At the r²SCAN level, a random alloy of W0.5Au0.5 (Im-3m) (remark: The cell didn't keep the structure that is given, since its atoms lie 0.37 Å (rms) from their sites and it was strained by 9%, so its values are those of a distorted form) shows a volume per atom of 16.8 A^3/atom.
At the r²SCAN level, Ba4Ti3O10 (Fmm2) shows a volume per atom of 14.0 A^3/atom.
At the r²SCAN level, a random substitutional alloy of Ni0.238Mg1.762Si (Fm-3m, cubic) (remark: The cell didn't keep the structure that is given, since its atoms moved up to 1.0 Å from their sites, so its values are those of a distorted form) shows a volume per atom of 20.0 A^3/atom.
As measured, Zn3(AsO4)2 (P21/c) has a volume of 13.25 Å³/atom (diffraction). At the r²SCAN level, Zn3(AsO4)2 (P21/c, monoclinic) shows a volume per atom of 13.2 A^3/atom.
At the r²SCAN level, a random substitutional alloy of PdS0.5Se0.5 (P42/m, tetragonal) shows a volume per atom of 18.7 A^3/atom.
According to r²SCAN+rVV10, TiTeSe (P2/m) has a volume per atom of 24.9 A^3/atom.
According to r²SCAN+rVV10, InGeIBr4 (C2/m, monoclinic) has a volume per atom of 37.8 A^3/atom.
In experiments on BaSi2O5 (C2/c), the volume is 15.19 Å³/atom (diffraction). At the r²SCAN level, BaSi2O5 (C2/c, monoclinic) shows a volume per atom of 15.3 A^3/atom.
At the r²SCAN+rVV10 level, LaScSb (I4/mmm, tetragonal) shows a volume per atom of 28.6 A^3/atom.
At the r²SCAN+rVV10 level, Ag2HgGeSe4 (I-42m, tetragonal) shows a volume per atom of 26.1 A^3/atom.
Measurements on Bi2B8O15 (P-1) find a volume of 12.05 Å³/atom (293 K, diffraction). According to r²SCAN, Bi2B8O15 (P-1) has a volume per atom of 12.0 A^3/atom.
Experiment gives CuAsS (Pnma) a volume of 19.35 Å³/atom (298 K, diffraction). According to r²SCAN, lautite (CuAsS) has a volume per atom of 19.3 A^3/atom.